formula, space group, case, method, remark, result, experiment
rhombohedral ordered AgTa0.5Nb0.5O3, R3, "+2.4% biaxial strain parallel to (11-20), zero out-of-plane strain", r2SCAN meta-GGA, doubtful, direction-averaged hole mass mh (harmonic mean) 2.020 m_0, -
orthorhombic TiZrGe, Cmcm, +1.2% (001) biaxial strain, GGA-PBEsol, -, Fermi-level density of states 1.210 states/eV per atom; energy difference ΔE with respect to the unstrained lattice 3.972 meV atom⁻¹; mean in-plane stress (negative in compression) 3.045 GPa, -
orthorhombic ordered TaAs0.5P0.5, Imm2, +1.6% (100) biaxial strain, GGA-PBEsol, -, a 3.307 Å; cell length b 3.444 Å; c 11.64 Å; calculated density 11.72 g/cc; mean nearest-neighbor separation 2.548 Å; d_min(Ta–first shell) 2.518 Å, -
tetragonal IrRh4Al5, P4/m, -, BLYP, -, average DOS within approximately ±0.2 eV of the Fermi level 0.274 states/eV per atom, -
fluorite-type PtAl2, Fm-3m, -, WC, -, average DOS within approximately ±0.2 eV of the Fermi level 0.393 states/eV per atom; avg. Fermi velocity vF 9.992 10⁵ m/s, -
tetragonal Y2Zr2O5Se2, I4/mmm, at p = 4 GPa, mBJ, -, conduction-band effective mass 0.76 m_0, -
Li2TaNbO6, R-3, +3% uniaxial strain along [11-20], PET-MAD-S 1.6 (machine-learned potential), -, energy difference ΔE with respect to the unstrained lattice 6.219 meV atom⁻¹; uniaxial stress (tension positive) 6.332 GPa, -
orthorhombic MnCoPdNi, Pmmm, "+1% biaxial strain parallel to (001), zero out-of-plane strain", GGA-PBEsol, doubtful, avg. Fermi velocity vF 2.425 10⁵ m/s, -
SnSb, P6/mmm, -, GGA-PBEsol, -, atomic volume 27.4 Å³/atom, SnSb (Fm-3m): volume 28.79 Å³/atom (diffraction)
AlCu, P-6m2, -, EAM (force field), doubtful: it relaxed to a cell whose proportions differ from the given one's by over 8%, frequency of the lowest Γ-point optical mode (negative values denote imaginary frequencies) 115.3 1/cm, -
rhombohedral Ta2NbW2C5, R-3m, -, PET-MAD-S 1.6 (machine-learned potential), -, incompressibility 279 GPa, -
trigonal ordered In0.5Ga0.5As, P3m1, -0.75% (11-20) biaxial strain, PET-MAD-S 1.6 (machine-learned potential), -, atomic volume 25.4 Å³/atom, -
cubic TaCo2, Fd-3m, "+1% biaxial strain parallel to (111), zero out-of-plane strain", DFT-LDA, -, average DOS within approximately ±0.2 eV of the Fermi level 1.475 states/eV per atom; spin polarization near EF -12.58 %; largest local magnetic moment (spin contribution) 0.280 μ_B, -
orthorhombic PtNiAl2, Pmn2_1, -, GGA-PBE, -, average DOS within approximately ±0.2 eV of the Fermi level 0.354 states/eV per atom, -
cubic RuCu2, Fm-3m, -, WC, -, elastic tensor component C11 135.3 GPa; elastic tensor component C12 143.0 GPa; elastic tensor component C44 -25.33 GPa; largest local magnetic moment (spin contribution) 1.242 μ_B, -
monoclinic CuCo6Ni, Pm, -, PET-OMat-S (machine-learned potential), -, G_VRH 85.06 GPa; isotropic Young's modulus in the Voigt–Reuss–Hill (VRH) scheme 220.6 GPa, -
monoclinic Ge2Bi2SeSTe3, Cm, at p = 4 GPa, GGA-PBEsol, -, atomic volume 26.5 Å³/atom, -
orthorhombic As2SiO5, Cmc2_1, fixed Sb2SiO5 cell, mBJ, -, theoretical Eg 4.56 eV, -
Si3C2Sn, P3m1, at 8 GPa, DFT-LDA, -, theoretical Eg 0.00 eV, -
rhombohedral AsAlO3, R3m, at p = 3 GPa, GGA-PBE, -, atomic volume 11.3 Å³/atom, -
ReO3-type WO3, -, -, LAK, -, atomic volume 13.9 Å³/atom, WO3 (P21/c): volume 13.22 Å³/atom (diffraction)
monoclinic Zn2AsBr, P2, +1.6% (001) biaxial strain, PET-MAD-S 1.6+D3(BJ) (machine-learned potential), -, energy difference ΔE with respect to the unstrained lattice 2.517 meV atom⁻¹; mean in-plane stress (negative in compression) 1.063 GPa, -
thortveitite-type In2Ge2O7, C2/m, +1.2% (010) biaxial strain, PET-MAD-S 1.6 (machine-learned potential), -, atomic volume 13.1 Å³/atom, "unstrained In2Ge2O7 (C2/m): volume 12.73 Å³/atom (300 K, diffraction)"
hexagonal TaW2MoS8, P-6m2, -, DFT-LDA, doubtful: it includes the strain energy of another functional's geometry, heat of formation -1.08 eV per atom, -